DFT results

Li2VSiO5 in P4/nmm | r2SCAN+U | compression modulus: 114 GPa; vs measured: bulk modulus = 99 GPa (single crystal, 295 K, high-pressure single-crystal XRD to 8.5 GPa)
Mo2O(PO4) in I41/amd | r2SCAN+U | shear modulus of elasticity: 68 GPa | Young's modulus of elasticity: 179 GPa
BaCaSi (barium calcium silicide) in No. 129 | r2SCAN | heat of formation: -0.5 eV per atom
Fe$_3$IrCd intermetallic in No. 51 | r2SCAN (remark: the magnetic order is undecided) | maximum local magnetic moment: 3.01 Bohr magnetons | volume magnetization μ$_{0M}$: 1.51 T | absolute value of the spin polarization at E$_F$: 45 % | energy change from FM to the most stable non-FM ordering: 1 meV per magnetic atom
BP3O6N2 in C2 | HSE06 | theoretical minimum direct band gap: 7.83 eV
Ni$_6$Fe$_{10}$O$_{21}$ (nickel iron oxide) in No. 147 | r2SCAN+U | density: 5.64 g cm⁻³ | energy above the convex hull of competing phases: 54 meV/atom
Ni$_4$RhTaO$_8$ (nickel rhodium tantalum oxide) in No. 71 | r2SCAN+U | compression modulus: 136 GPa
Bi$_2$AlO$_5$ (bismuth aluminum oxide) in No. 1 | r2SCAN+rVV10 | cell volume per atom: 13 Å3/atom
BaCaSn$_2$Sb$_4$ (barium calcium tin antimonide) in No. 139 | r2SCAN | magnetic moment: 0.0 Bohr magnetons per atom
NaLiHgGe (sodium lithium mercury germanide) in No. 11, start: r²SCAN | G0W0's levels and their symmetry (from r2SCAN, with HSE06's spin-orbit coupling) | class margin from G₀W₀ quasiparticle energies: 0.49 eV | E$_{inv}$ (G0W0, negative for inverted bands): -0.70 eV
WTc$_3$C$_2$ (tungsten technetium carbide) in No. 187 | r2SCAN | cell volume per atom: 12 Å3/atom
CaCoCH in No. 131 | r2SCAN | theoretical band gap: 0.0 eV
Ti$_2$CuSn intermetallic in No. 123 | r2SCAN | maximum local magnetic moment: 0.94 Bohr magnetons | volume magnetization μ$_{0M}$: 0.00 T | absolute value of the spin polarization at E$_F$: 0.00 % | energy change from FM to the most stable non-FM ordering: -25 meV per magnetic atom
Ag4CdFe2HfO8 in C2/m | r2SCAN | shear modulus of elasticity: 31 GPa | Young's modulus of elasticity: 86 GPa
Fe5Co3Ni2 in P2/m | r2SCAN | compression modulus: 193 GPa
Ba$_4$Mn$_2$Hf$_2$O$_{11}$ (barium manganese hafnium oxide) in No. 131 | r2SCAN | shear modulus of elasticity: 88 GPa | Young's modulus of elasticity: 219 GPa
Co$_2$HfSnO$_6$ (cobalt hafnium tin oxide) in No. 32 | r2SCAN+U+rVV10 | maximum local magnetic moment: 2.60 Bohr magnetons | volume magnetization μ$_{0M}$: 0.00 T | energy change from FM to the most stable non-FM ordering: -11 meV per magnetic atom
LaNi$_2$O$_3$(NO$_2$) in No. 2 | r2SCAN+U | heat of formation: -1.6 eV per atom
Ca3Ag4Au3 in Pnma | r2SCAN | density: 8.66 g cm⁻³ | energy above the convex hull of competing phases: 12 meV/atom | cohesive energy: 3.31 eV per atom | DOS at the Fermi level: 0.37 per eV per atom
PdSnGe (palladium tin germanide) in No. 156 | r2SCAN | cell volume per atom: 21 Å3/atom
BiPa$_2$S$_6$ (bismuth protactinium sulfide) in No. 2, (1$\bar{2}$0) facet | r2SCAN+rVV10 | surface energy: 0.6 J/m^2
YMn₂CmO₃Se₂ in C222 | r2SCAN | stabilisation of the most favourable collinear or non-collinear magnetic structure with respect to FM: 156 meV per magnetic atom
Ge$_2$WO$_5$ in No. 9 | PET-MAD, harmonic, on a structure that the potential relaxed and DFT didn't | wavenumber of the lowest-lying q = 0 optical phonon computed with an ML potential (negative for an unstable mode): 69 cm^-1 | MLIP highest zone-center phonon frequency without the non-analytical correction: 967 cm^-1 | lowest vibrational wavenumber among modes that double the unit cell (machine-learned force field, negative when imaginary): 31 cm^-1 | wavenumber of the largest imaginary mode from a machine-learned force field (written as negative, 0 if absent): 0 cm^-1 | maximum phonon frequency (machine-learning potential): 971 cm^-1 | average phonon frequency from a machine-learning interatomic potential: 338 cm^-1
HfSi$_6$ (hafnium silicide) in No. 63 | r2SCAN | density: 4.42 g cm⁻³ | energy above the convex hull of competing phases: 152 meV/atom | cohesive energy: 5.00 eV per atom | DOS at the Fermi level: 0.19 per eV per atom